{"compound": "orthorhombic intermetallic Ca4Mg7Zn", "space_group": "Amm2", "method": "PBE+D3(BJ)", "calculated VBM–CBM gap [eV]": 0.00}
{"compound": "orthorhombic Sc2InAl2N5 (scandium indium aluminum nitride)", "space_group": "Immm", "method": "SevenNet-l3i5 (machine-learned potential)", "formation energy per atom [eV per atom]": -1.06}
{"compound": "tetragonal BaMnSb2 (barium manganese antimonide)", "space_group": "I4/mmm", "system": "at p = 8 GPa", "method": "PET-OMat-S (machine-learned potential)", "atomic volume [Å3/atom]": 25.3, "experiment": "BaMnSb2 (I4/mmm) at ambient pressure: volume 31.22 Å³/atom (diffraction)"}
{"compound": "orthorhombic HfTiTa2Si4 (hafnium titanium tantalum silicide)", "space_group": "Pmm2", "method": "r²SCAN", "formation energy per atom [eV per atom]": -0.32}
{"compound": "MgZnO2", "space_group": "P-6m2", "system": "-0.5% biaxial strain in the (10-10) plane", "method": "LDA", "calculated lowest direct band-gap energy E_dir [eV]": 2.099, "experiment": "MgZnO2 (alloy, P63mc): band gap 4.5 eV (film)"}
{"compound": "monoclinic Ba4HfSnO8 (barium hafnium tin oxide)", "space_group": "C2/m", "method": "GGA-PBEsol", "remark": "doubtful: it includes the strain energy of another functional's geometry", "formation energy per atom [eV per atom]": -2.81}
{"compound": "WTaCN", "space_group": "Pm", "system": "+4.5% biaxial strain in the (001) plane", "method": "SevenNet-0 (machine-learned potential)", "atomic volume [Å3/atom]": 11.6}
{"compound": "ZrGa2-type TiAl2", "method": "LDA", "density of states within about 0.2 eV of the Fermi energy [states/eV per atom]": 0.427}